First-principles data

YbAgGe (P-62m) by AM05 → elastic tensor component C33 110 GPa, elastic tensor component C44 55.9 GPa, elastic tensor component C66 35.1 GPa; vs experiment: C33 = 39.7 GPa (hexagonal, single crystal, 4.2 K, zero field, ultrasonic phase comparison), C44 = 34.4 GPa (hexagonal, single crystal, 4.2 K, zero field, ultrasonic phase comparison), C66 = 25 GPa (single crystal, 4.2 K, zero magnetic field, ultrasonic phase comparison)
hcp Ho (P63/mmc) by revTPSS → elastic tensor component C33 93.4 GPa, elastic tensor component C44 28.9 GPa, elastic tensor component C66 28.9 GPa; vs experiment: C33 = 79.6 GPa (295 K, measured values compiled by Hearmon), C44 = 25.92 GPa (α, hcp, single crystal, 300 K, adiabatic)
Ca(OH)2 (P-3m1) by DFT (PBE) → elastic tensor component C33 28.0 GPa, elastic tensor component C44 7.6 GPa, elastic tensor component C66 33.7 GPa; vs experiment: C33 = 32.6 GPa (portlandite), C44 = 11.4 GPa (single crystal, Brillouin scattering), C66 = 35 GPa (portlandite, single crystal, Brillouin spectroscopy)
wulfenite (MoPbO4) by optB88-vdW → elastic tensor component C33 94.7 GPa, elastic tensor component C44 26.8 GPa, elastic tensor component C66 40.1 GPa; vs experiment: C33 = 91.7 GPa (experiment of Coquin 1971), C44 = 26.7 GPa (single crystal), C66 = 33.7 GPa (wulfenite, 298 K)
C54-TiSi2 by vdW-DF-cx → elastic tensor component C33 413 GPa, elastic tensor component C44 72.7 GPa, elastic tensor component C66 119 GPa
almandine (Al2Fe3Si3O12) by DFT-LDA → elastic tensor component C33 299 GPa, elastic tensor component C44 79.5 GPa, elastic tensor component C66 79.5 GPa; vs experiment: C44 = 94.4 GPa (almandine garnet, single crystal, 293 K, natural garnet)
ulexite (NaCaB5O6(OH)6·5H2O) by revPBE → elastic tensor component C33 40.6 GPa, elastic tensor component C44 12.7 GPa, elastic tensor component C66 10.3 GPa
ReB4 (P6_3/mmc) by optB86b-vdW → elastic tensor component C33 1003 GPa, elastic tensor component C44 170 GPa, elastic tensor component C66 220 GPa
B1 NaF by PBE+D3 → elastic tensor component C33 109 GPa, elastic tensor component C44 26.8 GPa, elastic tensor component C66 26.8 GPa; vs experiment: C44 = 28.1 GPa (cubic, single crystal, 298 K)
chalcopyrite ZnGeP2 (I-42d) by r2SCAN+D4 → elastic tensor component C33 138 GPa, elastic tensor component C44 72.4 GPa, elastic tensor component C66 71.3 GPa
rock-salt LaS (Fm-3m) by RPBE → elastic tensor component C33 174 GPa, elastic tensor component C44 23.0 GPa, elastic tensor component C66 23.0 GPa
Er (P6_3/mmc) by vdW-DF3-opt2 → elastic tensor component C33 95.4 GPa, elastic tensor component C44 29.3 GPa, elastic tensor component C66 29.7 GPa; vs experiment: C33 = 84.7 GPa (hexagonal, single crystal, 298 K), C44 = 27.53 GPa (hcp, 300 K)
InZr2C MAX phase by PBE0 → elastic tensor component C33 242 GPa, elastic tensor component C44 81.3 GPa, elastic tensor component C66 102 GPa
α-SnSe (Pnma) by r2SCANh → elastic tensor component C33 29.2 GPa, elastic tensor component C44 29.4 GPa, elastic tensor component C66 16.1 GPa
NaOsO3 (Pnma) by vdW-DF2 → elastic tensor component C33 236 GPa, elastic tensor component C44 62.8 GPa, elastic tensor component C66 67.6 GPa
La3S4 (I-43d) by DFT-LDA → elastic tensor component C33 151 GPa, elastic tensor component C44 39.7 GPa, elastic tensor component C66 39.7 GPa
Nb2SnC MAX phase (P63/mmc) by revPBE+D3 → elastic tensor component C33 298 GPa, elastic tensor component C44 122 GPa, elastic tensor component C66 89.8 GPa
LiGaO2 (Pna21) by r2SCAN+D4 → elastic tensor component C33 165 GPa, elastic tensor component C44 53.3 GPa, elastic tensor component C66 53.8 GPa
zircon-type LuPO4 (I41/amd) by DFT (PBEsol) → elastic tensor component C33 383 GPa, elastic tensor component C44 81.6 GPa, elastic tensor component C66 23.1 GPa; vs experiment: C33 = 382 GPa (Brillouin scattering), C44 = 84.6 GPa (Brillouin scattering), C66 = 21.7 GPa (Brillouin scattering)
SnTi2C MAX phase by BLYP → elastic tensor component C33 223 GPa, elastic tensor component C44 72.5 GPa, elastic tensor component C66 75.6 GPa
scheelite-type GdLiF4 by r2SCAN0 → elastic tensor component C33 169 GPa, elastic tensor component C44 40.8 GPa, elastic tensor component C66 27.1 GPa
ZnBaF4 (Cmc2_1) by HSEsol → elastic tensor component C33 87.4 GPa, elastic tensor component C44 20.9 GPa, elastic tensor component C66 29.9 GPa
CsCl-type TlBr (Pm-3m) by HSEsol → elastic tensor component C33 43.6 GPa, elastic tensor component C44 9.7 GPa, elastic tensor component C66 9.7 GPa; vs experiment: C44 = 7.56 GPa (cubic, single crystal, 293 K)
B1 CaTe by DFT-LDA → elastic tensor component C33 104 GPa, elastic tensor component C44 19.9 GPa, elastic tensor component C66 19.9 GPa
SnNiZr half-Heusler by B3LYP → elastic tensor component C33 229 GPa, elastic tensor component C44 69.6 GPa, elastic tensor component C66 69.6 GPa
scheelite-type MoCaO4 by HSE06+D3 → elastic tensor component C33 134 GPa, elastic tensor component C44 38.4 GPa, elastic tensor component C66 48.4 GPa; vs experiment: C33 = 126 GPa (single crystal, 293 K), C44 = 36.74 GPa (tetragonal, single crystal, 298 K), C66 = 45.1 GPa (tetragonal, single crystal, 298 K)
α-quartz-type GaAsO4 (P3_121) by HSE06 hybrid DFT → elastic tensor component C33 87.7 GPa, elastic tensor component C44 30.9 GPa, elastic tensor component C66 18.2 GPa; vs experiment: C33 = 103.5 GPa (single crystal, Brillouin spectroscopy), C44 = 30.7 GPa (single crystal, Brillouin spectroscopy), C66 = 19.12 GPa (single crystal, Brillouin spectroscopy)
brownmillerite-type Co2Sr2O5 (Ima2) by PBE+U → elastic tensor component C33 147 GPa, elastic tensor component C44 36.4 GPa, elastic tensor component C66 54.5 GPa
Pt3Co (Pm-3m) by vdW-DF3-opt2 → elastic tensor component C33 333 GPa, elastic tensor component C44 121 GPa, elastic tensor component C66 121 GPa; vs experiment: C44 = 102 GPa (L12 ordered (Cu3Au type), single crystal, 300 K, inelastic neutron scattering)
PbMg2 (Fm-3m) by r2SCAN+D3 → elastic tensor component C33 83.3 GPa, elastic tensor component C44 38.4 GPa, elastic tensor component C66 38.4 GPa; vs experiment: C44 = 30.9 GPa
SrN2O6 (Pa-3) by vdW-DF-cx → elastic tensor component C33 44.4 GPa, elastic tensor component C44 19.1 GPa, elastic tensor component C66 19.1 GPa; vs experiment: C44 = 15.9 GPa (293 K, ultrasonic)
BaV2O6·H2O (P2_12_12_1) by HSE06 hybrid DFT → elastic tensor component C33 29.9 GPa, elastic tensor component C44 11.8 GPa, elastic tensor component C66 25.3 GPa